First-principles data

When rock-salt YN is calculated with r²SCAN, the calculated smallest direct gap is 1.003 eV. As measured, it has a smallest direct gap of 1.45 eV (powder, optical absorption edge). When thortveitite-type Mn2P2O7 (-1% biaxial strain in the (100) plane) is calculated with HSE06, the calculated band gap is 4.5 eV. When monoclinic HfTi3Si4 (Pm, monoclinic) (+1.2% uniaxial strain along [001]) is calculated with PBEsol, the longest Si bond length in the first coordination shell is 2.845 Å and the strain averaged over the two transverse directions is -0.325 %. We ran PET-OMat-S (machine-learned potential) on Heusler LuCu2In (Fm-3m, cubic) and found that its atomic volume is 17 A^3/atom. In the lab, it shows a volume of 17.24 Å³/atom (diffraction). We ran HSE06@PBE on trigonal PbSiC2 (P3m1, trigonal) (-0.5% biaxial strain in the (10-10) plane) and found that its calculated smallest direct gap is 1.442 eV. We ran PBEsol on rhombohedral KPd2O3 (R-3m, rhombohedral) and found that its lattice parameter a is 6.116 Å, its lattice parameter c is 18.23 Å, its crystal density is 5.061 g/cm3 and its avg. NN distance r_NN is 2.126 Å. When it is measured, a = 6.073, c = 18.777 Å (powder X-ray diffraction). When AgGaSn (I4mm) (+1% biaxial strain in the (001) plane) is calculated with PBEsol, the electronic DOS in a window of about ±0.2 eV centered on the Fermi energy is 0.421 states/eV per atom and the half-trace of the in-plane stress tensor (compression negative) is 0.754 GPa. When Ag (Fm-3m) (+1.5% uniaxial strain along [110]) is calculated with PBEsol (remark: doubtful), the strain energy per atom is -0.067 meV/atom. We ran PBEsol on rhombohedral MgBi2TiO6 (R-3, rhombohedral) (+3% biaxial strain in the (0001) plane, other dimensions held) and found that its calculated band gap is 2.5 eV. We ran HSE06 on Pb2ZrTiO6 (P4/mmm) and found that its calculated band gap is 2.9 eV. When monoclinic SnSi3CGe3 (Pm, monoclinic) (+1% biaxial strain in the (001) plane) is calculated with optB88-vdW, the electronic DOS in a window of about ±0.2 eV centered on the Fermi energy is 0.134 states/eV per atom. We ran r²SCAN on polar orthorhombic ZrO2 (-1% biaxial strain in the (001) plane) and found that its longest O bond length in the first coordination shell is 2.248 Å and its perpendicular strain ε_⊥ along the (001) normal is 0.664 %.